Band gap: calculated and measured

### InBr (Cmcm)
| source | value | notes |
|---|---|---|
| lab | 2.13 eV | an indirect exciton gap, at 2 K, by wavelength-modulated absorption, on a single crystal |
| lab | 2.13 eV | single crystal, 2 K, wavelength-modulated absorption |
| DFT-r2SCAN | 1.27 eV | calculated |
| PBE0 | 2.35 eV | calculated |
| GW (G0W0 from LDA) | 1.29 eV | calculated |

### Li2W2O7 (P-1)
| source | value | notes |
|---|---|---|
| lab | 4.03 eV | optical gap, powder, absorption onset in UV-Vis diffuse reflectance |
| DFT (LDA) | 3.50 eV | calculated |
| GW (G0W0 from r²SCAN) | 5.96 eV | calculated |
| DFT-HSE06 | 5.13 eV | calculated |

### CsTe2O6 (R-3m)
| source | value | notes |
|---|---|---|
| lab | 1.36 eV | powder, diffuse reflectance |
| GW (G0W0 from r²SCAN) | 1.67 eV | calculated |
| DFT-PBE | 0.39 eV | calculated |
| DFT-PBEsol | 0.44 eV | calculated |

### SrCu2As2 (I4/mmm)
| source | value | notes |
|---|---|---|
| lab | 0 eV | metallic, no gap |
| DFT-PBE | 0.00 eV | calculated |
| DFT-r2SCAN | 0.00 eV | calculated |
| DFT-PBEsol | 0.00 eV | calculated |

### InGaS3 (P61)
| source | value | notes |
|---|---|---|
| lab | 2.73 eV | imaging spectroscopic ellipsometry |
| DFT-PBEsol | 2.05 eV | calculated |
| B1WC | 3.17 eV | calculated |
| mBJ | 3.34 eV | calculated |

### U6Mn (I4/mcm)
| source | value | notes |
|---|---|---|
| lab | 0 eV | D2_c, a metal, no gap |
| DFT-r2SCAN | 0.00 eV | calculated |

### CeNiGe3 (Cmmm)
| source | value | notes |
|---|---|---|
| lab | 0 eV | a metal, no gap |
| DFT-r2SCAN | 0.00 eV | calculated |

### Ba2NiWO6 (Fm-3m)
| source | value | notes |
|---|---|---|
| lab | 3.2 eV | powder, UV-visible diffuse reflectance |
| DFT-PBEsol | 0.91 eV | calculated |
| DFT-HSE06 | 4.51 eV | calculated |
| mBJ | 3.46 eV | calculated |

### Ir3Ge7 (Im-3m)
| source | value | notes |
|---|---|---|
| lab | 0 eV | a metal, no gap |
| DFT-PBEsol | 0.00 eV | calculated |
| DFT-r2SCAN | 0.00 eV | calculated |
| DFT-PBE | 0.00 eV | calculated |

### FeAl (Pm-3m)
| source | value | notes |
|---|---|---|
| lab | 0 eV | metallic, no gap |
| DFT-PBEsol | 0.00 eV | calculated |
| DFT-PBE | 0.00 eV | calculated |
| DFT-HSE06 | 0.00 eV | calculated |

### CrB-type NiB
| source | value | notes |
|---|---|---|
| lab | 0 eV | metallic, no gap |
| LDA (VWN) | 0.00 eV | calculated |
| DFT-HSE06 | 0.00 eV | calculated |
| DFT (LDA) | 0.00 eV | calculated |

### full-Heusler Ru2TiSi
| source | value | notes |
|---|---|---|
| lab | 0.24 eV | polycrystal |
| DFT-PBEsol | 0.00 eV | calculated |
| DFT (LDA) | 0.00 eV | calculated |
| DFT-r2SCAN | 0.11 eV | calculated |